DFT results

Au1 Br2 K1 (P$\bar{3}$m1, No. 164) by PBE => V/N 30.5 Å³ per atom
As3 Ga5 P2 (Imm2, No. 44) by PBEsol => V/N 21.6 Å³ per atom
Rb2Cr2O7 (C2/c), +3% uniaxial strain along [010] by LDA => V/N 16.4 Å³ per atom [experimental value: unstrained Rb2Cr2O7 (C2/c): volume 17.69 Å³/atom (diffraction)]
Cu1 Ni2 Zn3 (P4/mmm, No. 123), +2% biaxial strain in the (110) plane by PBEsol => V/N 12.0 Å³ per atom
As1 Ga1 La1 Zn2 (P4/nmm, No. 129) by WC => V/N 19.6 Å³ per atom
Nb3 Te4 (P6$_{3}$/m, No. 176) by PBE => V/N 26.2 Å³ per atom [experimental value: volume 25.69 Å³/atom (diffraction)]
Ba1 Cu1 O4 Sn1 (I4mm, No. 107) by SevenNet-l3i5 (machine-learned potential) => V/N 14.1 Å³ per atom
Cd2TiO4 (Pbam) by SevenNet-l3i5 (machine-learned potential) => V/N 12.4 Å³ per atom
Cd1 Mn3 Te4 (P$\bar{3}$m1, No. 164), +1% uniaxial strain along [11-20] by PBE (remark: not the ground state) => V/N 24.8 Å³ per atom
O6 Ru1 Sr2 Zr1 (P4/mbm, No. 127) by PBE => V/N 13.3 Å³ per atom
CdHgTe2 (P3m1), -1% biaxial strain in the (0001) plane by TPSS => V/N 36.0 Å³ per atom
CsAgP2S6 (Imm2) by PBE (remark: doubtful: it relaxed to a cell whose proportions differ from the given one's by over 8%) => V/N 34.6 Å³ per atom